triclinic Al2Rb2Se3S (No. 1) was studied in HSE06, where its calculated band gap equals 3.76 eV.
tetragonal Cu2AgPt2 (No. 107) was studied in PET-OMat-S (machine-learned potential), where its volume equals 14.5 Å³/atom.
trigonal ZrTeSe (No. 164) (on the lattice of PdTeSe) was studied in r2SCAN+D3(BJ), where its elastic constant C33 equals 197.7 GPa, its elastic constant C44 equals 84.65 GPa and its Poisson's ratio (Hill average) equals 0.357.
rhombohedral Lu2TeS (No. 166) was studied in LAK (remark: doubtful: it includes the strain energy of another functional's geometry), where its formation energy equals -1.49 eV/atom.
orthorhombic AgUCsSe3 (No. 63) was studied in PBEsol, where its volume equals 29.1 Å³/atom. In the lab, it shows a volume of 29.85 Å³/atom (153 K, diffraction).
Within r2SCAN, tetragonal AlGaZnS4 (No. 82) (at 1 GPa) is found to have a mean electron effective mass of 0.33 m_e.
tetragonal Ga2NbTi2 (No. 127) was studied in PET-OMat-S (machine-learned potential), where its volume equals 16.7 Å³/atom.
Within r2SCAN, TaMoN2 (P-6m2) is found to have a density of states within about 0.2 eV of the Fermi level of 0.461 states/eV per atom, a mean Fermi velocity of 4.683 10⁵ m/s, a shear modulus (Hill average) of 197.7 GPa, a Young's modulus (Hill average) of 500.9 GPa, an elastic constant C11 of 632.5 GPa and an elastic constant C12 of 178.0 GPa.